Computed values

- Ru2O2BrCl3 [#5]: r²SCAN+rVV10 volume per atom 18.8 Å3/atom
- Co2NiAl3 [#123]: r²SCAN volume per atom 11.5 Å3/atom
- A15 V3Si [#223]: rev-vdW-DF2 volume per atom 12.8 Å3/atom [experiment: volume = 13.24 Å³/atom (diffraction)]
- Sn6Se5Te [C2/m], at 2 GPa: PBEsol volume per atom 26.1 Å3/atom